Compound & Space group & Method & Remark & Formation enthalpy [eV per atom] & experiment \\
\hline
Tl$_2$Hg$_3$S$_4$ & C2/c & BEEF-vdW & it relaxed far from the starting structure & -0.18 & - \\
cubic RuSe$_2$ & - & rVV10 & - & -0.36 & formation enthalpy -175.3 kJ/mol (298 K) \\
AlCl3 & C2/m & MS2 & - & -1.67 & formation enthalpy -704.3 kJ/mol (298.15 K, evaluated thermochemical table) \\
ReCl$_3$ & R-3m & rVV10 & - & -0.85 & formation enthalpy -263.6 kJ/mol (hexagonal, 298 K) \\
zircon GdVO$_4$ & - & LDA & - & -3.31 & - \\
ZnMn$_2$O$_4$ & I4$_1$/amd & PBE+U & - & -1.90 & formation enthalpy -1337 kJ/mol (hetaerolite, 298.15 K) \\
tetragonal TlSe & I4/mcm & r²SCAN & - & -0.38 & formation enthalpy -61.3 kJ/mol, or -0.318 eV/atom (298 K) \\
orthorhombic perovskite AgNbO$_3$ & Pbcm & RPBE & - & -1.71 & - \\
scheelite-type PbWO$_4$ & - & MS2 & - & -1.89 & formation enthalpy -1121 kJ/mol (298 K, Kubaschewski's thermochemical tables) \\
CsSmCdSe$_3$ & Cmcm & r2SCAN+D3 & - & -1.61 & - \\
Sc$_5$Pb$_3$ & P6$_3$/mcm & SCAN & - & -0.69 & formation enthalpy -490 kJ/mol (give or take 0.03, by direct synthesis calorimetry) \\
B1 CeS & - & revTPSS & - & -2.09 & formation enthalpy -459.4 kJ/mol (298 K) \\
ZrPt & Cmcm & HSEsol & - & -1.25 & formation enthalpy -190 kJ/mol \\
Heusler Co$_2$TiGa & - & BLYP & - & -0.44 & formation enthalpy -217 kJ/mol, or -0.562 eV per atom (give or take 0.027, at 298 K, by direct synthesis calorimetry) \\
alpha-Na$_2$B$_4$O$_7$ & - & rVV10 & - & -2.46 & formation enthalpy -777.7 kcal/mol (298 K, crystalline) \\
Na$_2$Ga$_2$GeS$_6$ & Fdd2 & GGA-PBE & - & -0.82 & - \\